DFT results

Formula  Symmetry  Method  Bulk modulus B0 [GPa]  observed
hexagonal Fe3TmSi2  P6/mmm, no. 191  r2SCAN  145  -
hexagonal rhenium diboride  -  r2SCAN  354  bulk modulus 334 GPa
AlB2-type Ga2Ca  -  r2SCAN  50  -
orthorhombic VHf24Ge15  Imm2, no. 44  r2SCAN  140  -
ScTi2N2  C2/m  r2SCAN  185  -
trigonal Fe8TaHf3  P3m1, no. 156  r2SCAN  157  Fe8TaHf3 (alloy, P63/mmc): bulk modulus 247 GPa (synchrotron X-ray diffraction to 10 GPa)
ScCoAl5  P4/mmm  r2SCAN  109  -
tetragonal AgK5O2Se  P4/mmm, no. 123  r²SCAN+rVV10  28  -